1. HfSi6C7 in Imm2: HSE06 hybrid DFT calculated Eg (direct) 1.642 eV
2. Al3In2AsP4 in R3m, biaxially strained by +0.8% in the (0001) plane: HSE06 hybrid DFT calculated Eg (direct) 1.883 eV, mh* (harmonic average over directions) 0.287 m₀, elastic strain energy 1.518 meV/atom, avg. in-plane stress (+ = tension) 1.310 GPa
3. LiRb2AsF6 in Fm-3m, -2.4% [001] uniaxial strain: HSE06 hybrid DFT calculated Eg (direct) 6.267 eV, elastic strain energy 0.569 meV/atom, uniaxial stress (tension positive) -0.547 GPa
4. In3ScN4 in P-43m: DFT (PBEsol) calculated Eg (direct) 1.133 eV
5. Sc5InN6 in P4/mmm: PBEsol0 calculated Eg (direct) 1.789 eV
6. Ge2ZnO2Cl2 in C2/m: DD-r2SCANH calculated Eg (direct) 4.242 eV
7. Mo2PbMgO8 in I-4: DD-RSH-CAM calculated Eg (direct) 4.551 eV
8. hexagonal diamond silicon: DFT-LDA calculated Eg (direct) 0.973 eV [measured: Si (phase not stated): smallest direct gap = 3.4 eV (4.2 K, at the Γ point)]
9. tetragonal cesium perrhenate in I4_1/amd, at 4 GPa: r2SCAN0 calculated Eg (direct) 6.731 eV
10. ZrAu3NaTe4 in P-42m, biaxially strained by -2.4% in the (100) plane: r2SCAN meta-GGA calculated Eg (direct) 1.038 eV
11. Ba2BiI in R-3m: GW (G0W0@r2SCAN) calculated Eg (direct) 1.973 eV
12. Zr3TiSe8 in R-3m, at 1 GPa: HSEsol calculated Eg (direct) 0.417 eV
13. CeNF in R-3m, +3.6% shear strain between [1-100] and [0001]: HSE06 hybrid DFT calculated Eg (direct) 2.254 eV, elastic strain energy 4.242 meV/atom, shearing stress 2.655 GPa
14. Ga3ZnAsTe4 in P1, lattice fixed to that of ZnIn3AsTe4: HSE06 hybrid DFT calculated Eg (direct) 1.195 eV
15. stannite Cu2ZnGeS4 in I-42m: N12 calculated Eg (direct) 0.853 eV [measured: band gap = 2.25 eV (stannite, 300 K, direct)]
16. PbZrSr2O6 in R3: GW (G0W0@r2SCAN) calculated Eg (direct) 3.897 eV
17. CNAS (Ca3Al3Si2NbO14): HSE06 hybrid DFT calculated Eg (direct) 5.684 eV, mh* (harmonic average over directions) 2.825 m₀
18. AlLiAuSc in F-43m: HSE06 hybrid DFT calculated Eg (direct) 1.495 eV, mh* (harmonic average over directions) 0.347 m₀, polycrystalline shear modulus in the Voigt-Reuss-Hill approximation 66.03 GPa, VRH Young's modulus 161.8 GPa, elastic tensor component C11 151.4 GPa, elastic tensor component C12 71.77 GPa
19. Al5GaInP7 in R3m, +2% biaxial strain in (0001), no Poisson relaxation: HSE06 hybrid DFT calculated Eg (direct) 2.156 eV, mh* (harmonic average over directions) 0.394 m₀, elastic strain energy 10.85 meV/atom, avg. in-plane stress (+ = tension) 3.932 GPa
20. AuBiTe in C2/c: BEEF-vdW (remark: doubtful: the gap is so narrow that the bands may be crossed or inverted) calculated Eg (direct) 0.492 eV
21. Al4Ga2InP7 in Imm2: DFT (PBEsol) calculated Eg (direct) 1.337 eV
22. Lu2Si2S7 in C2/m: B3PW91 calculated Eg (direct) 3.469 eV
23. C2N2Te2 in P212121: rev-vdW-DF2 calculated Eg (direct) 1.945 eV
24. ScSb3Se4Te2 in Cm: revPBE0 calculated Eg (direct) 1.776 eV
25. AlLaSe2 in Cm: HSE06 hybrid DFT calculated Eg (direct) 1.059 eV, median energy of optical transitions 4.010 eV
26. Ni2Pt3Ti5Ge5 in C2, at 10 GPa: GW (G0W0@r2SCAN) calculated Eg (direct) 1.276 eV
27. InCu3BaS4 in Ama2: r2SCANh calculated Eg (direct) 1.947 eV, median energy of optical transitions 6.154 eV [measured: band gap = 2.02 eV (UV-vis diffuse reflectance)]
28. TiAlLiSe4 in I-4: HSE06 hybrid DFT calculated Eg (direct) 2.661 eV, median energy of optical transitions 5.650 eV
29. MgAl2O4 (magnesium aluminum oxide) in Cmce: DD-RSH-CAM calculated Eg (direct) 7.497 eV
30. CaBi2HfO6 in R3: HSE06 hybrid DFT calculated Eg (direct) 4.473 eV
31. SnGe8Si3 in P3m1: HSE06 hybrid DFT calculated Eg (direct) 0.214 eV
32. C12H28NiP2Se4 in P21/c, at 6 GPa: DD-RSH-CAM calculated Eg (direct) 5.195 eV